Task: estimate the DFT-PBEsol result for La2SeS3 (Pc).
Answer: volume per atom 22.8 Å³/atom

Task: estimate the rVV10 result for AsSeBr (P2₁/m).
Answer: volume per atom 27.3 Å³/atom

Q: What does SevenNet-0 (machine-learned potential) give for YSnSbO₆ (P3̄1m)?
A: The volume per atom is 13.8 Å³/atom.

Q: What does HSEsol give for NbPtAg₃Pd (Pm)?
A: The volume per atom is 16.0 Å³/atom.

Task: estimate the PET-MAD-S 1.6 (machine-learned potential) result for LaScPd2Ga2 (P-3m1).
Answer: volume per atom 20.2 Å³/atom

Q: What does DFT-r2SCAN give for TiNb₂Mo₂Co (I4/mmm)?
A: The volume per atom is 15.5 Å³/atom.

Q: What does MACE-MPA-0 (machine-learned potential) give for NbRhNi (Amm2)?
A: The volume per atom is 14.5 Å³/atom.

Q: What does DFT-r2SCAN give for Na2Li2ZrO4 (C2/m)?
A: The volume per atom is 12.0 Å³/atom.

Task: estimate the DFT-HSE06 result for Cs₂K₂CdP₂ (R3̄m).
Answer: volume per atom 41.4 Å³/atom

Experimentally, NdSF (P4/nmm) has a volume of 17.88 Å³/atom (diffraction).
Task: estimate the CHGNet 0.3.0 (machine-learned potential) result for PbFCl-type NdSF.
Answer: volume per atom 18.2 Å³/atom

Q: What does DFT-r2SCAN give for ZrCoGe (P4/nmm)?
A: The volume per atom is 15.6 Å³/atom.

Task: estimate the DFT-PBEsol result for RbNbS₃ (Cmc2₁).
Answer: volume per atom 25.1 Å³/atom

Task: estimate the DFT-HSE06 result for Ca₂CuSb (I4/mmm).
Answer: volume per atom 25.9 Å³/atom

Q: What does MACE-MPA-0 (machine-learned potential) give for HfAuIn (P6̄m2)?
A: The volume per atom is 20.2 Å³/atom.

Q: What does DFT-PBEsol give for NiAuSn₈Sb₁₀ (Cmmm)?
A: The volume per atom is 26.6 Å³/atom.

Task: estimate the DFT-PBEsol result for KNaLa₂Sn₄O₁₂ (I4/mmm).
Answer: volume per atom 13.3 Å³/atom

Measurements on Mg2BiPO6 (Pnma) find a volume of 12.25 Å³/atom (diffraction).
Task: estimate the SOGGA11 result for Mg2BiPO6 (Cmcm).
Answer: volume per atom 13.6 Å³/atom

When YbPt3 (Pm-3m) is measured, the volume is 16.99 Å³/atom (diffraction).
Task: estimate the DFT-PBEsol result for YbPt₃ (Pm3̄m).
Answer: volume per atom 16.5 Å³/atom

Task: estimate the DFT (LDA) result for SnGe2C3Si2 (P1).
Answer: volume per atom 14.1 Å³/atom

Task: estimate the vdW-DF2 result for KLaHfZrO₆ (Cm).
Answer: volume per atom 20.0 Å³/atom

Task: estimate the PET-OMat-S (machine-learned potential) result for In₃Ga₂As₄Sb (Cm).
Answer: volume per atom 28.4 Å³/atom

Q: What does MACE-MPA-0 (machine-learned potential) give for Zr₂O (Pnnm) (remark: doubtful: it relaxed to a cell whose proportions differ from the given one's by over 8%)?
A: The volume per atom is 16.5 Å³/atom.

Task: estimate the DFT-r2SCAN result for Ag₂CdSiSeTe₃ (Cm).
Answer: volume per atom 30.0 Å³/atom

Q: What does DFT-HSE06 give for AgCuAl2Se4 (Amm2)?
A: The volume per atom is 23.3 Å³/atom.

Task: estimate the SevenNet-0 (machine-learned potential) result for BaIrPtS₅O (P1).
Answer: volume per atom 22.3 Å³/atom

Q: What does DFT-HSE06 give for BeHgZnS₃ (Imm2)?
A: The volume per atom is 19.6 Å³/atom.

Q: What does DFT-HSE06 give for Sr₂Cd₂P₃ (C2/m)?
A: The volume per atom is 24.5 Å³/atom.

Task: estimate the DFT-r2SCAN result for Na₂CdSTe (P3m1).
Answer: volume per atom 26.4 Å³/atom

Q: What does SCAN give for Sb₃As (R3̄m)?
A: The volume per atom is 28.5 Å³/atom.

Task: estimate the DFT-PBEsol result for Sc4BiS3 (Pmmm).
Answer: volume per atom 19.4 Å³/atom

Task: estimate the DFT-PBEsol result for MgNi4As2 (P42/mnm).
Answer: volume per atom 13.1 Å³/atom

Q: What does rev-vdW-DF2 give for In₃GaSe₂S₂ (Pm)?
A: The volume per atom is 26.9 Å³/atom.